RuIr(11-20) (space group P-6m2), t_film = 9.6 Å by DFT-LDA -> DOS within ~0.2 eV of E_F 1.442 states/eV per atom
BN (space group P-6m2), ultrathin sheet, thickness of 4 layers by DFT-LDA (remark: doubtful) -> CBM depth below vacuum 2.0 eV; vs experimental value: BN (cubic, F-43m): electron affinity -0.3 eV
YNbO4(001) (space group P2/c), t_film = 5.3 Å by DFT-LDA -> IP 7.4 eV
Ga6AsP2Sb3 (space group P31m) by DFT (r2SCAN) -> E_f -0.3 eV/atom
ThCr2Si2-type BaPd2As2(100), t_film = 4.5 Å by DFT (PBE) -> DOS within ~0.2 eV of E_F 0.546 states/eV per atom
BiSbSeSTe, sheet by HSE06@PBE -> CBM depth below vacuum 4.5 eV
KNaTe (space group Pnma) by PBEsol+D3(BJ) (remark: doubtful: it includes the strain energy of another functional's geometry) -> E_f -1.0 eV/atom
SrPd2PAs (space group P4mm) by DFT (r2SCAN) -> DOS within ~0.4 eV of E_F 0.344 states/eV per atom
Ca3Ag3P2As (space group P31m), neutral Ag vacancy, relative to the pure elements, supercell of 27 atoms by DFT (PBEsol) -> defect formation energy 0.7 eV
TiMoNH(11-20) (space group R3m), t_film = 4.4 Å by DFT-LDA -> work function 3.7 eV
LiBi (space group P4/mmm), (110) surface, 14.2 Å film by DFT (PBEsol) -> calculated E_g 0.0 eV; vs experimental value: bulk LiBi (P4/mmm): band gap 0 eV (a metal, no gap)
LiCoO2(11-20) (space group P6_3mc), t_film = 4.3 Å by WC (remark: doubtful: it includes the strain energy of another functional's geometry) -> γ_surf 2.2 J m-2
Pb4Hf2ZrNbO12 (space group I4/mmm) by DFT (PBEsol) (remark: doubtful) -> DOS within ~0.4 eV of E_F 0.199 states/eV per atom
TaNbC2 (space group P4/mmm) by DFT (PBE) -> V/N 11 Å^3/atom
L10 FePt(110), t_film = 5.7 Å by DFT-LDA -> net spin moment 1.7 μ_B/atom
Ti2Pt2GeSi (space group R3m) by DFT (PBEsol) -> m_e* 0.54 m_0